C49 TiSi2 [Cmcm], (001) surface, 7.1 Å film
functional: LDA
workfunction: 4.66 eV
measured: TiSi2 (Fddd): work function = 3.95 eV

TaNbBi2 [Imm2], (010) surface, 7.8 Å film
functional: LDA
workfunction: 4.19 eV

Si2C3, (001)-cut slab, roughly 8 Å in thickness, outermost Si sites occupied by Sn
functional: PBE
workfunction: 3.90 eV

hexagonal ordered Zr0.5Ti0.5N [P-6m2, hexagonal], (11-20)-oriented surface, 4.6 Å thin film
functional: PW91
workfunction: 3.48 eV

NiAs-type PtSb [P63/mmc, hexagonal], (10-10)-oriented surface, 3.7 Å thin film
functional: vdW-DF-C09
workfunction: 5.16 eV

tetragonal AgFeAs [P4/nmm, tetragonal], (001)-oriented surface, 12.0 Å thin film
functional: r²SCAN
remark: doubtful
workfunction: 3.50 eV

orthorhombic FeCoB [Fmmm, orthorhombic], (110)-oriented surface, 3.6 Å thin film
functional: PBE
workfunction: 4.04 eV

trigonal Sc2VN3 [P-3m1, trigonal], (10-10)-oriented surface, 7.9 Å thin film
functional: RPBE
workfunction: 2.40 eV

hexagonal Re3Co [P63/mmc, hexagonal], (10-10)-oriented surface, 4.6 Å thin film
functional: LDA
workfunction: 5.00 eV

dhcp Co [P63/mmc, hexagonal], (0001)-oriented surface, 6.0 Å thin film
functional: AM05
workfunction: 4.78 eV
measured: Co (hcp, P63/mmc): work function = 5.1 eV ((0001) face, 300 K, photoemission)

rhombohedral ZrTaC2 [R-3m, rhombohedral], (11-20)-oriented surface, 8.0 Å thin film
functional: PBEsol
workfunction: 3.65 eV

NbTaC2 [P4/mmm], (110) surface, 6.7 Å film
functional: PBEsol
workfunction: 3.51 eV